Simulation summary

## cubic Zr4Co7Ge6 (Im-3m), Ag_Zr, 1 out of 8
PET-OMAD-S (machine-learned potential) results
substitution energy E_sub: 3.10 eV

## tetragonal K2CdGeO4 (I-4), Ga_Ge, 1 out of 4
r2SCAN meta-GGA results
unit-cell parameter a: 5.958 Å
c: 7.448 Å
mean dopant–neighbour distance over the 4 closest atoms: 1.842 Å
ΔV_atom/V_atom: -0.294 %

## monoclinic Ba2BiNbO6 (C2/m), (010) face, t_film = 6.0 Å
HSE06 hybrid DFT results
average distance from each atom to its closest neighbor: 2.081 Å
z_max − z_min of the slab's atomic positions: 4.943 Å
smallest interatomic separation: 1.807 Å

## 2H-GaP, Br_P, 1 out of 18
DFT (PBEsol) results
calculated max. energy gap near EF: 0.952 eV
calculated highest occupied to lowest unoccupied eigenvalue gap: 0.000 eV
experiment: GaP (P63mc): band gap = 2.19 eV (nanostructure, film, 10 K, photoluminescence excitation)

## monoclinic Ga6Te3SeS2 (Cm), two-dimensional (2D) nanosheet, 2-layer-thick film
rVV10 results
remark: doubtful
EA: 4.08 eV

## monoclinic Y6Bi5Te (C2/m)
HSE06 hybrid DFT results
DOS within ~0.4 eV of EF: 0.188 states/eV per atom

## rhombohedral InAl3BAs5 (R3m), (11-20) face, t_film = 5.9 Å
HSE06 hybrid DFT results
remark: doubtful: it includes the strain energy of another functional's geometry
surface energy per unit area: 0.54 J m-2

## Ti6C2O (P42/mnm), (001) surface, 9.2 Å film
DFT (PBEsol) results
surface energy per unit area: 3.34 J m-2

## tetragonal TiPt2Al (P4/mmm), (110) face, t_film = 4.0 Å
HSE06 hybrid DFT results
remark: doubtful: it includes the strain energy of another functional's geometry
surface energy per unit area: 1.88 J m-2

## GdPd2In (Fm-3m), (110) surface, 4.8 Å film
DFT (PBEsol) results
average distance from each atom to its closest neighbor: 2.732 Å
z_max − z_min of the slab's atomic positions: 2.715 Å
smallest interatomic separation: 2.714 Å

## tetragonal InSn2Se4 (I-42d), (110) face, t_film = 3.5 Å
HSE06 hybrid DFT results
calculated electronic band gap: 0.00 eV

## Hf2NbMo3 (R-3m), Ta substituting for Hf, 1 in 8
DFT (PBEsol) results
DOS within ~0.4 eV of EF: 0.633 states/eV per atom

## orthorhombic CrIr5 (Cmmm), (010) face, t_film = 22.7 Å
HSE06 hybrid DFT results
remark: doubtful: it includes the strain energy of another functional's geometry
surface energy per unit area: 3.17 J m-2

## La4Hf2TiO12 (R-3)
MACE-MPA-0 (machine-learned potential) results
E_f: -3.61 eV per atom

## monoclinic Mg2CdZnS4 (Cm), (010) face, t_film = 9.9 Å
HSE06 hybrid DFT results
calculated lowest direct bandgap: 3.703 eV

## Na2PdCrF7 (Imma)
r2SCAN meta-GGA results
remark: doubtful: the run may have ended in a false, metastable or unconverged electronic or spin state
calculated electronic band gap: 0.00 eV